First-principles data

spinel CdAl₂O₄, uniaxial strain ε = -0.8% along [001]
functional: DFT (PBEsol)
total (electronic + ionic) dielectric constant: 9.4

CdPb₃TeSe₃ (Cm, #8)
functional: DFT (PBE)
average nearest-neighbor distance at the 3-coordinate Cd site: 2.811 angstrom

MgZnO₂ (P4/mmm, #123), +2% strain along the [100] axis, no transverse cell relaxation
functional: rigid-ion Morse (force field)
min. optical phonon freq. at Γ (imag. as negative): 189.0 1/cm

Bi3SbSeTe5 (Cm)
functional: DFT (PBE)
hole effective mass mh* harmonically averaged over directions: 0.247 m₀

TiSiO₄ (Cmmm, #65)
functional: DFT (PBE)
average volume per atom: 9.4 Å³/atom

CaMnO3 (Pnma), spins ferromagnetic
functional: DFT (r2SCAN)
remark: doubtful
calculated band gap: 0.90 eV
observed: CaMnO3 (Pnma): band gap 1.55 eV (onset of optical conductivity)

HfGeO₄ (P-4m2, #115), keeping the HfVO₄ lattice
functional: DFT (r2SCAN)
electron effective mass m*: 0.27 m₀

PdTaNbSe₆ (Cm, #8), -1.5% isotropic strain within the (001) plane
functional: rVV10
density of electronic states g(E) within roughly 0.2 eV on either side of the Fermi level: 0.177 states/eV per atom
strain energy per atom: 3.378 meV atom⁻¹
mean in-plane stress σ∥ (positive = tensile): -1.591 GPa

W₂Mo (P-3m1, #164), -1.5% isotropic strain within the (0001) plane
functional: PET-MAD-S 1.6 (machine-learned potential)
average volume per atom: 15.6 Å³/atom

PbZnS₂ (P-6m2, #187)
functional: rev-vdW-DF2
heat of formation: -0.49 eV atom⁻¹

HfZr₂VS₈ (P-4m2, #115)
functional: DFT (PBE)
calculated band gap: 0.00 eV

SrAl₂ZrO₆ (I-42m, #121)
functional: PBE+U
calculated smallest valence-to-conduction band gap at the same k-point: 2.820 eV

TaSn₂S₄Se₂ (P-3m1, #164)
functional: PBE+D3(BJ)
heat of formation: -0.63 eV atom⁻¹

Lu₂AlAs₃ (P-6m2, #187)
functional: DFT (PBE)
density of electronic states g(E) within roughly 0.2 eV on either side of the Fermi level: 0.180 states/eV per atom

Pb2AlNbO6 (P4/mmm)
functional: DFT (PBE)
remark: doubtful
electron effective mass m*: 0.41 m₀

NaKNb2O6 (R3)
functional: WC
calculated band gap: 1.89 eV